Relaxed structures from a DFT study of 2H-MoTe2 (P63/mmc) with Sb on 2.08% of the Te sites (5.4×10²⁰ cm⁻³); bulk layered crystal, periodic array of neutral dopants, at the undoped r2SCAN+rVV10 lattice

They can include metastable forms, forms that only their symmetry keeps from distorting, and reference structures, such as a clean host or a free molecule. Many lattices were held, and may come from another functional.

A doped cell (24 Mo, 1 Sb and 47 Te atoms), relaxed in r2SCAN+rVV10 on the undoped crystal's lattice:
72
Lattice="0 12.2706 0 -10.6266 6.1353 0 0 0 14.1809" pbc="T T T"
Te -1.77 1.023 1.771
Te -7.086 4.091 1.769
Te -3.542 4.09 1.771
Te 0 4.089 1.771
Te -8.857 7.158 1.771
Te -5.315 7.158 1.769
Te -1.771 7.156 1.769
Te -7.085 10.225 1.771
Te -3.541 10.226 1.769
Te 0 10.226 1.771
Te -8.856 13.292 1.769
Te -5.312 13.294 1.769
Mo -3.541 2.044 3.571
Mo 0 2.045 3.572
Mo -8.856 5.114 3.571
Mo -5.314 5.113 3.569
Mo -1.77 5.112 3.571
Mo -7.086 8.18 3.571
Mo -3.542 8.18 3.568
Mo 0 8.18 3.569
Mo -8.857 11.247 3.571
Mo -5.313 11.248 3.569
Mo -1.771 11.25 3.571
Mo -7.084 14.316 3.568
Te -1.768 1.025 5.368
Te -7.084 4.09 5.362
Te -3.543 4.091 5.363
Te 0 4.086 5.368
Te -8.859 7.16 5.368
Te -5.313 7.158 5.362
Te -1.771 7.158 5.362
Te -7.084 10.226 5.363
Te -3.542 10.225 5.362
Te 0 10.225 5.363
Te -8.855 13.293 5.362
Te -5.314 13.293 5.362
Te -3.529 2.048 8.818
Sb 0 2.045 8.776
Te -8.864 5.123 8.818
Te -5.323 5.118 8.817
Te -1.767 5.1 8.818
Te -7.097 8.183 8.818
Te -3.542 8.18 8.817
Te 0 8.17 8.817
Te -8.86 11.235 8.818
Te -5.304 11.253 8.817
Te -1.762 11.258 8.818
Te -7.084 14.316 8.817
Mo -1.77 1.023 10.613
Mo -3.552 4.096 10.605
Mo 0 4.089 10.613
Mo -8.857 7.159 10.613
Mo -5.316 7.162 10.609
Mo -1.773 7.154 10.609
Mo -7.075 10.231 10.605
Mo -3.538 10.226 10.609
Mo 0 10.214 10.605
Mo -8.853 13.289 10.609
Mo -5.311 13.297 10.609
Mo -7.089 16.361 10.609
Te 0 2.045 12.398
Te -3.544 2.052 12.407
Te -5.319 5.116 12.405
Te -1.778 5.111 12.407
Te -7.083 8.187 12.407
Te -3.542 8.18 12.405
Te 0 8.174 12.405
Te -8.848 11.246 12.407
Te -1.766 11.243 12.407
Te -5.308 11.251 12.405
Te -7.084 14.316 12.405
Te -8.861 17.378 12.407
